DFT results

Within r²SCAN, K1 Mo1 O6 V1 [Cm, no. 8] is found to have a theoretical energy gap of 3.17 eV. Within an optimally tuned hybrid with spin-orbit coupling, Br1 In1 [Cmcm, no. 63] is found to have a theoretical energy gap of 1.74 eV. Measurements on it find a band gap of 2.13 eV (single crystal, 2 K, wavelength-modulated absorption). half-Heusler MgPdSb [F-43m] was studied in r²SCAN, where its crystallographic density Dx equals 6.72 g/cm³, its energy above the convex hull of competing phases equals -52 meV per atom, its atomization energy per atom equals 3.45 eV per atom and its DOS at the Fermi level equals 0.40 per eV per atom. Cu3 Se2 Tl1 [C2/m, no. 12] was studied in HSE, where its theoretical energy gap equals 0.76 eV. Br6 Ca2 Pb4 Se3 [P-3m1, no. 164] was studied in r2SCAN+rVV10, where its cell volume per atom equals 31.6 A^3/atom. Cu1 I1 Te1 Zn1 [P3m1, no. 156] was studied in HSE, where its cell volume per atom equals 28.9 A^3/atom. Na2 P2 Th1 [P-3m1, no. 164] was studied in r2SCAN+rVV10, where its net spin moment equals 0.00 μB per atom. Al1 Sb1 Se2 Zn2 [Imm2, no. 44] was studied in HSE, where its cell volume per atom equals 25.2 A^3/atom. Be1 C1 Nb1 [P-6m2, no. 187] was studied in r²SCAN, where its cell volume per atom equals 9.4 A^3/atom. Within HSE, Bi1 Cl3 [P-3, no. 147] is found to have a theoretical energy gap of 4.56 eV. Within HSE, ordered Ga₂Ge₀.₅Si₀.₅Te [P-42c, no. 112] is found to have a theoretical Eg (direct) of 1.18 eV. Within r²SCAN, Cl3 Rb1 [I4/mcm, no. 140] is found to have a cell volume per atom of 31.6 A^3/atom. Ge3 Os2 Y3 [Cmcm, no. 63] was studied in r²SCAN, where its cell volume per atom equals 20.1 A^3/atom. Bi1 O6 Sb1 Sr2 [P2₁/c, no. 14] was studied in r2SCAN, of the electrons alone, at long wavelengths, where its optical refractive index equals 2.152 and its optical birefringence equals 0.020. Within optB86b-vdW, Cl7 In2 Tl3 [R3, no. 146] is found to have a crystallographic density Dx of 4.45 g/cm³ and an energy above the convex hull of competing phases of 114 meV per atom. Within HSE, Br8 Cd1 F32 Rb6 [P222, no. 16] is found to have a theoretical energy gap of 4.64 eV. F2 K1 N3 P2 [Pmn2₁, no. 31] was studied in r²SCAN, where its crystallographic density Dx equals 2.84 g/cm³, its energy above the convex hull of competing phases equals 8 meV per atom and its atomization energy per atom equals 4.47 eV per atom. Be2 Mg1 O8 V2 [P-3, no. 147] was studied in r²SCAN, where its Debye average elastic wave velocity (vm) equals 4.73 km s⁻¹, its fastest elastic wave speed in any crystal direction equals 8.33 km s⁻¹, its minimum acoustic velocity v_min over all propagation directions equals 3.53 km s⁻¹, its Zac (polycrystalline) equals 24.7 MRayl and its Cahill minimum thermal conductivity κ_min at 300 K equals 1.40 W/mK. RbOH [Cmc21] was studied in G₀W₀@r2SCAN, where its min. Eg^dir (G0W0, r2SCAN start) equals 6.80 eV and its r2SCAN-based G0W0 direct–fundamental gap difference equals 0.00 eV. Within PBEsol, quasi-harmonic to first order, MgS [F-43m] is found to have an average linear thermal expansion coefficient at 300 K (PBEsol) of 4.9 10⁻⁶/K, a linear thermal expansivity α averaged from 300 K to 1000 K using the PBEsol functional of 6.1 10⁻⁶/K, a PBEsol Grüneisen parameter γ at 300 K of 0.52 and a PBEsol thermal pressure coefficient at 300 K of 0.84 MPa/K. As measured, MgS (cubic, Fm-3m) has a linear thermal expansion coefficient of 14.6 10⁻⁶/K. Within r²SCAN, Mg3As2 [R-3c] is found to have a crystallographic density Dx of 3.28 g/cm³ and an atomization energy per atom of 2.90 eV per atom. When Mg3As2 (phase not stated) is measured, the density is 3.148 g/cm³ (298 K, cubic). Within r2SCAN+rVV10, Ba3 S4 Sn1 [R3m, no. 160] is found to have a crystallographic density Dx of 4.36 g/cm³, an energy above the convex hull of competing phases of 7 meV per atom and an atomization energy per atom of 4.79 eV per atom. Within r2SCAN+rVV10, Co1 Li1 Mg2 O4 [Cmmm, no. 65] is found to have a net spin moment of 0.00 μB per atom. ordered Zr₀.₅Ti₀.₅B [Amm2, no. 38] was studied in r²SCAN (remark: the magnetic order is undecided), where its largest site-resolved magnetic moment equals 0.09 Bohr magnetons, its μ0M equals 0.05 T, its absolute spin polarisation at the Fermi level equals 18 % and its magnetic energy difference ΔE = E_other − EFM (lowest-energy other order) equals 1 meV per magnetic atom.